DFT results

## TiNbO4 (space group I-4m2, tetragonal)
MACE-MPA-0 (machine-learned potential) results
volume: 12.5 Å³ per atom

## CdCl2 (space group R-3m)
PBE+D3 results
volume: 25.4 Å³ per atom
measured: volume 24.94 Å³/atom (diffraction)

## Co5PdNi (space group Cm, monoclinic)
DFT-PBE results
volume: 11.6 Å³ per atom

## W3SnC (space group Pm-3m, cubic)
DFT (r2SCAN) results
volume: 14.8 Å³ per atom

## ordered Ba0.75Sr0.25Te (space group Pm-3m, cubic), -2% uniaxial strain along [110]
DFT (LDA) results
volume: 39.0 Å³ per atom

## wurtzite InAs
DFT (LDA) results
volume: 27.6 Å³ per atom
measured: InAs (F-43m): volume 27.79 Å³/atom (diffraction)

## KLaSn2O6 (space group P4/mmm, tetragonal)
DFT-PBEsol results
volume: 13.4 Å³ per atom

## PdPb2 (space group I4/mcm, tetragonal), -1.5% uniaxial strain along [001]
DFT-PBE results
volume: 24.1 Å³ per atom
measured: unstrained PdPb2 (I4/mcm): volume 22.95 Å³/atom (diffraction)